Task: estimate the HSE06 hybrid DFT result for a substitutional Pt dopant (Pt_B) (7-fold site) in alpha-B (substituted fraction x = 1/48) (remark: doubtful: it includes the strain energy of another functional's geometry).
Answer: substitution energy 3.06 eV

Task: estimate the PET-MAD-S 1.6 (machine-learned potential) result for IrRh in Pmmn.
Answer: volume 14.0 Å³ per atom

Q: What does DFT-LDA give for a neutral Mg monovacancy (V_Mg) in monoclinic MgCd2SeTe2 in C2, #5 (24-atom host supercell, chemical potentials taken from the elemental phases) (remark: doubtful: it includes the strain energy of another functional's geometry)?
A: The formation energy is 3.16 eV.

Q: What does r2SCAN meta-GGA give for orthorhombic Y2Rh2Zn in Immm, #71?
A: The formation energy is -0.83 eV per atom.

Q: What does rev-vdW-DF2 give for Lu substituting for Y (next to 3 As, 2 Bi and 1 Se) in Y4BiAs2Se in P2/m (1 in 16)?
A: The density of states within about 0.4 eV of the Fermi level is 0.274 states/eV per atom.

Task: estimate the AM05+U result for Zn substituting for Fe in La2FeAlO6 in I4/m (1 in 4) (remark: not the ground state).
Answer: net spin moment of the cell 14 μB and largest spin moment on one atom 4.235 μB

Q: What does HSEsol give for a (11-20) film of LiCrSe2 (about 7 Å thick ({110} on the underlying cubic axes), with K for the outermost Li)?
A: The net magnetic moment is 0.75 μB per atom.

Task: estimate the r²SCAN+D3(BJ)-ATM result for orthorhombic K2AgVSe4 in Fddd, #70.
Answer: calculated smallest direct gap 1.322 eV

Task: estimate the HSE03+SOC result for a (010)-oriented monoclinic Cs2NaVO4 surface in P21/m, #11 (t_film = 15.3 Å) (remark: doubtful: it includes the strain energy of another functional's geometry).
Answer: surface energy 0.31 J/m²

Task: estimate the optPBE-vdW result for a substitutional Zr impurity at the Sc site (Zr_Sc) (6-fold site) in rhombohedral Sc7Cl12 in R-3, #148 (substituted fraction x = 1/14).
Answer: density of states within about 0.4 eV of the Fermi level 0.721 states/eV per atom

Q: What does HSE06 hybrid DFT give for beta-PtO2 in Pnnm?
A: The calculated band gap is 2.05 eV.
Experiment gives PtO2 (P-3m1) a band gap of 1.3 eV (film, optical).

Q: What does r²SCAN-L give for a (001)-oriented cubic CaAlF6 surface in Fm-3m, #225 (t_film = 12.1 Å)?
A: The density of states within about 0.2 eV of the Fermi level is 1.564 states/eV per atom.

Q: What does HSE06 hybrid DFT give for a neutral Al monovacancy (V_Al) (site 2 of 3) in tetragonal Ba2ZnGa3Al4 in P-4m2, #115 (30-atom host supercell, chemical potentials taken from the elemental phases) (remark: doubtful: it includes the strain energy of another functional's geometry)?
A: The formation energy is 1.09 eV.

Q: What does SG4 give for a substitutional Ga impurity at the Al site (Ga_Al) (site 4 of 5) in trigonal Ag2Cu5Al5 in P3m1, #156 (with 5% gallium)?
A: The density of states within about 0.4 eV of the Fermi level is 0.327 states/eV per atom.

Task: estimate the r²SCAN+D3(BJ) result for a substitutional Ca impurity at the Sr site (Ca_Sr) in cubic Sr2HfAlO6 in Fm-3m, #225 (substituted fraction x = 1/8).
Answer: density of states within about 0.4 eV of the Fermi level 0.493 states/eV per atom

Q: What does DFT (PBEsol) give for tetragonal Y2Pt9Sb in P4/mmm, #123?
A: The density of states within about 0.4 eV of the Fermi level is 0.492 states/eV per atom.

Task: estimate the GAM result for a neutral Sn-on-Ti antisite defect (Sn_Ti) (next to 4 S and 2 Se) in a sheet of TiSnS3Se (supercell of 36 atoms).
Answer: calculated widest gap near the Fermi level 0.553 eV and calculated gap between filled and empty levels 0.553 eV

Q: What does r2SCAN meta-GGA give for a (010)-oriented orthorhombic Ti3Ir2CuGaAl2 surface in Amm2, #38 (t_film = 12.4 Å)?
A: The surface energy is 2.54 J/m².

Q: What does DFT (PBEsol) give for Hf2TaW3Sn2 in Cm?
A: The volume is 18.6 Å³ per atom.

Task: estimate the HSE06 hybrid DFT result for monoclinic ordered Hg0.4Zn0.6Se0.2S0.4Te0.4 in Cm, #8.
Answer: calculated band gap 0.86 eV

Q: What does r²SCAN+SOC give for Ta3NbRu4 in P4/mmm?
A: The density of states within about 0.4 eV of the Fermi level is 0.770 states/eV per atom.

Q: What does HSE06 hybrid DFT give for a (001)-oriented orthorhombic SrLaCo surface in Cmcm, #63 (t_film = 5.9 Å)?
A: The calculated band gap is 0.00 eV.

Task: estimate the DFT (PBEsol) result for a (110)-oriented tetragonal Nb3IrPt2 surface in P4/mmm, #123 (t_film = 6.0 Å).
Answer: density of states within about 0.2 eV of the Fermi level 0.965 states/eV per atom

Q: What does HSE06 hybrid DFT give for a substitutional Ga impurity at the Al site (Ga_Al) in trigonal Ti6Al2N in P-3m1, #164 (substituted fraction x = 1/6)?
A: The substitution energy is -0.22 eV.

Q: What does r2SCAN meta-GGA give for orthorhombic NiPt3Ge2 in Pmc21, #26?
A: The density of states within about 0.4 eV of the Fermi level is 0.334 states/eV per atom, the shear modulus (Hill average) is 36.00 GPa, the Young's modulus (Hill average) is 101.0 GPa, the Poisson's ratio (Hill average) is 0.403, the longitudinal speed of sound in a polycrystal is 3.894 km/s and the transverse speed of sound in a polycrystal is 1.573 km/s.

Task: estimate the vdW-DF3-opt1 result for a substitutional Si impurity at the Te site (Si_Te) in skippenite (Bi2Se2Te) in R-3m, #166 (substituted fraction x = 1/7) (remark: doubtful: it includes the strain energy of another functional's geometry).
Answer: substitution energy 2.64 eV

Q: What does r2SCAN meta-GGA give for a neutral Li monovacancy (V_Li) in cubic Li3BaNb4O12 in Im-3, #204 (supercell of 40 atoms)?
A: The density of states within about 0.4 eV of the Fermi level is 0.120 states/eV per atom.

Q: What does r2SCAN meta-GGA give for a substitutional Zn impurity at the Ge site (Zn_Ge) in tetragonal Mn2PtGe in P4/mmm, #123 (substituted fraction x = 1/8)?
A: The density of states within about 0.4 eV of the Fermi level is 0.525 states/eV per atom, the spin polarisation near the Fermi level is -4.05 % and the largest spin moment on one atom is 3.956 μB.

Q: What does HSE03 give for NbNi3 in P63/mmc?
A: The calculated band gap is 0.00 eV.

Q: What does PET-OMat-S (machine-learned potential) give for V substituting for Ta in TaPd in P4/nmm (1 in 16)?
A: The substitution energy is 0.47 eV.

Task: estimate the SCAN+rVV10 result for a neutral Br monovacancy (V_Br) (site 2 of 3) in orthorhombic ZrBr2Cl in Amm2, #38 (supercell of 32 atoms).
Answer: calculated gap between filled and empty levels 0.000 eV

Task: estimate the r2SCAN meta-GGA result for a (11-20) film of ScInAl (~14 Å thick).
Answer: work function 4.29 eV